We ran DFT (PBE) on TiMoCo4 (space group F-43m) and found that its electronic DOS in a window of about ±0.2 eV centered on the Fermi energy is 1.717 states/eV per atom.
When SnCuO2 (space group P4mm) is calculated with vdW-DF-cx (remark: doubtful: it relaxed to a cell whose proportions differ from the given one's by over 8%), the electronic DOS in a window of about ±0.2 eV centered on the Fermi energy is 0.464 states/eV per atom and the average v_F is 3.278 10⁵ m/s.
We ran DFT (PBEsol) on famatinite Cu3SbS4 (space group I-42m) and found that its electronic DOS in a window of about ±0.2 eV centered on the Fermi energy is 0.251 states/eV per atom.
When ordered ZrS0.5SeTe0.5 (space group Cm) is calculated with vdW-DF-C09 (remark: doubtful), the electronic DOS in a window of about ±0.2 eV centered on the Fermi energy is 0.116 states/eV per atom.
We ran r²SCAN+D3(BJ) on GaBSb2 (space group R3m) and found that its electronic DOS in a window of about ±0.2 eV centered on the Fermi energy is 0.036 states/eV per atom.
We ran WC on a two-dimensional structure of TaS2 and found that its electronic DOS in a window of about ±0.2 eV centered on the Fermi energy is 0.739 states/eV per atom.
When BiTaSc2N4 (space group P-6m2) (uniaxially strained by +3% along [1-100]) is calculated with DFT (PBE), the electronic DOS in a window of about ±0.2 eV centered on the Fermi energy is 0.255 states/eV per atom, the ΔE vs. the undeformed cell is 9.836 meV atom⁻¹ and the σ (uniaxial, tension positive) is 8.557 GPa.
When Al2GaN2As (space group Imm2) is calculated with DFT (PBE), the electronic DOS in a window of about ±0.2 eV centered on the Fermi energy is 0.142 states/eV per atom, the G_VRH is 65.64 GPa, the E_VRH is 167.5 GPa, the ν_VRH is 0.276, the Vickers hardness H_V from an empirical formula is 9.912 GPa and the isotropic aggregate V_P is 6.900 km/s.
We ran DFT (PBEsol) on ZrAs (space group P6_3/mmc) (initialized in the wurtzite phase) and found that its electronic DOS in a window of about ±0.2 eV centered on the Fermi energy is 0.705 states/eV per atom, its average v_F is 4.381 10⁵ m/s and its relative energy vs. the P63/mmc polymorph is 372.4 meV atom⁻¹.
When YTe (space group P-6m2) is calculated with DFT (PBE), the electronic DOS in a window of about ±0.2 eV centered on the Fermi energy is 1.356 states/eV per atom and the average v_F is 2.670 10⁵ m/s.
We ran DFT (PBE) on Hf2CoNi2Si4 (space group Imm2) (at 2.5 GPa) and found that its electronic DOS in a window of about ±0.2 eV centered on the Fermi energy is 0.665 states/eV per atom.
When PtAgCu2 (space group Pmm2) is calculated with DFT-LDA, the electronic DOS in a window of about ±0.2 eV centered on the Fermi energy is 0.356 states/eV per atom and the average v_F is 6.751 10⁵ m/s.
When PtPd (space group P4/mmm) (on the lattice of FePd) is calculated with RPBE, the electronic DOS in a window of about ±0.2 eV centered on the Fermi energy is 1.686 states/eV per atom and the average v_F is 3.598 10⁵ m/s.
When Zn2Y (space group Fd-3m) (in the HfZn2 lattice) is calculated with rev-vdW-DF2, the electronic DOS in a window of about ±0.2 eV centered on the Fermi energy is 0.572 states/eV per atom.
We ran DFT (PBEsol) on L10 FePd (space group P4/mmm) and found that its electronic DOS in a window of about ±0.2 eV centered on the Fermi energy is 0.636 states/eV per atom, its average v_F is 4.729 10⁵ m/s, its spin polarization ratio near the Fermi energy is -57.43 %, its highest spin magnetic moment among all atomic sites is 2.890 μB and its relative energy vs. the P3m1 polymorph is -87.78 meV atom⁻¹. In experiments on it, the ordered moment is 3.01 μB (for Fe, extrapolated from room temperature to 0 K, by neutron diffraction).
When AgFe3 (space group Pm-3m) is calculated with DFT (PBE), the electronic DOS in a window of about ±0.2 eV centered on the Fermi energy is 1.133 states/eV per atom, the spin polarization ratio near the Fermi energy is -71.83 %, the elastic tensor component C11 is 108.8 GPa, the elastic tensor component C12 is 132.7 GPa, the elastic tensor component C44 is 58.88 GPa and the highest spin magnetic moment among all atomic sites is 2.705 μB.
We ran PW91 on RuNi (space group R-3m) (-0.8% biaxial strain in the (0001) plane) and found that its electronic DOS in a window of about ±0.2 eV centered on the Fermi energy is 1.404 states/eV per atom, its average v_F is 3.508 10⁵ m/s, its ΔE vs. the undeformed cell is 3.020 meV atom⁻¹ and its mean in-plane stress σ_∥ (positive = tensile) is -5.094 GPa.
When CoB (space group Pnma) (-1.6% biaxial strain in the (001) plane) is calculated with DFT-LDA (remark: doubtful), the electronic DOS in a window of about ±0.2 eV centered on the Fermi energy is 0.130 states/eV per atom.
When Al3Zr4 (space group P6/mmm) (-1.2% (0001) biaxial strain) is calculated with DFT (r2SCAN), the electronic DOS in a window of about ±0.2 eV centered on the Fermi energy is 0.477 states/eV per atom, the ΔE vs. the undeformed cell is 4.469 meV atom⁻¹ and the mean in-plane stress σ_∥ (positive = tensile) is -3.040 GPa.
We ran rev-vdW-DF2 on Pb6SiC3 (space group R3m) and found that its electronic DOS in a window of about ±0.2 eV centered on the Fermi energy is 0.450 states/eV per atom.
When Ni5PdFeMn (space group P4/mmm) (-0.8% (100) biaxial strain) is calculated with DFT (PBEsol), the electronic DOS in a window of about ±0.2 eV centered on the Fermi energy is 0.705 states/eV per atom, the spin polarization ratio near the Fermi energy is -38.03 %, the highest spin magnetic moment among all atomic sites is 3.435 μB, the ΔE vs. the undeformed cell is 1.365 meV atom⁻¹ and the mean in-plane stress σ_∥ (positive = tensile) is -2.375 GPa.
We ran DFT (PBE) on Mn2CaAs2 (space group P-3m1) (remark: doubtful) and found that its electronic DOS in a window of about ±0.2 eV centered on the Fermi energy is 0.258 states/eV per atom.
We ran SCAN on CrTiCa2O6 (space group P4/mmm) and found that its electronic DOS in a window of about ±0.2 eV centered on the Fermi energy is 0.329 states/eV per atom, its spin polarization ratio near the Fermi energy is 99.99 % and its highest spin magnetic moment among all atomic sites is 1.945 μB.
When CoWTa (space group P3m1) (in the TaWMo lattice) is calculated with DFT (PBEsol), the electronic DOS in a window of about ±0.2 eV centered on the Fermi energy is 1.553 states/eV per atom, the average v_F is 1.966 10⁵ m/s, the spin polarization ratio near the Fermi energy is 10.70 % and the highest spin magnetic moment among all atomic sites is 0.847 μB.
We ran DFT (PBE) on Ba2ZrTaO6 (space group P4/mmm) (-1% uniaxial strain along [100]) and found that its electronic DOS in a window of about ±0.2 eV centered on the Fermi energy is 0.198 states/eV per atom, its ΔE vs. the undeformed cell is 1.357 meV atom⁻¹ and its σ (uniaxial, tension positive) is -2.889 GPa.
We ran DFT (PBEsol) on Al2RhIr (space group P4/mmm) and found that its electronic DOS in a window of about ±0.2 eV centered on the Fermi energy is 0.273 states/eV per atom, its average v_F is 4.479 10⁵ m/s, its G_VRH is 106.0 GPa, its E_VRH is 275.7 GPa, its elastic tensor component C11 is 338.2 GPa and its elastic tensor component C12 is 173.6 GPa.
We ran AM05 on Pd2CoMn (space group Pmmm) and found that its electronic DOS in a window of about ±0.2 eV centered on the Fermi energy is 0.863 states/eV per atom, its average v_F is 2.950 10⁵ m/s, its spin polarization ratio near the Fermi energy is -58.13 % and its highest spin magnetic moment among all atomic sites is 3.555 μB.
When Pd3Co3FeMn (space group P4mm) ((001) plane strained biaxially by +1.6%, remaining dimensions unchanged) is calculated with RPBE, the electronic DOS in a window of about ±0.2 eV centered on the Fermi energy is 0.942 states/eV per atom, the spin polarization ratio near the Fermi energy is -65.94 % and the highest spin magnetic moment among all atomic sites is 3.800 μB.
When MnNbN (space group I4_1md) is calculated with DFT (PBEsol), the electronic DOS in a window of about ±0.2 eV centered on the Fermi energy is 0.575 states/eV per atom and the highest spin magnetic moment among all atomic sites is 2.011 μB.
When FeTi (space group Pm-3m) is calculated with TPSS (remark: doubtful), the electronic DOS in a window of about ±0.2 eV centered on the Fermi energy is 0.254 states/eV per atom.
When AlFeLa2O6 (space group P4/mmm) is calculated with rSCAN, the electronic DOS in a window of about ±0.2 eV centered on the Fermi energy is 0.108 states/eV per atom and the spin polarization ratio near the Fermi energy is -44.08 %.
When ZnSiSb2 (space group P4/mmm) is calculated with DFT (PBE) (remark: doubtful), the electronic DOS in a window of about ±0.2 eV centered on the Fermi energy is 0.484 states/eV per atom.